Calculated properties

- Sc2S3 in P-3m1, 2D sheet, 2 layers: GW (G0W0@r2SCAN) computed band gap 3.51 eV; vs experiment: bulk Sc2S3 (Fddd): band gap 2.78 eV
- SrCuInSe3(010) surface in P2_1/m, 4.0 Å film: HSE06 computed band gap 2.57 eV
- RhPdAs(10-10) surface in P-62m, 11.1 Å film: HSE06 computed band gap 0.00 eV
- SnInS2Br in P2_1/m, 2D sheet, 1 layer: SCAN computed band gap 2.04 eV
- Pt2NiCu3(100) surface in C2/m, 15.6 Å film: PBEsol computed band gap 0.00 eV
- Li2O(110) surface in P4_2/mnm, 9.1 Å film: sX-LDA computed band gap 3.30 eV; vs experiment: bulk Li2O (Fm-3m): optical gap 6.6 eV (optical absorption)
- CsAuH3 in I4/mmm: HSEsol computed band gap 3.68 eV
- CaAu4Cd2(100) surface in I4/mmm, 3.5 Å film: HSE12 computed band gap 0.00 eV
- Ca2Rh2Fe2AsP3 in C2: r2SCAN computed band gap 0.00 eV
- CaCdPH(11-20) surface in P6_3mc, 10.5 Å film: HISS computed band gap 2.37 eV
- RhAg2F8(100) surface in C2/m, 14.5 Å film: HSE06 computed band gap 0.00 eV
- LaRuIn4(001) surface in Pmma, 7.4 Å film: HSE06 computed band gap 0.00 eV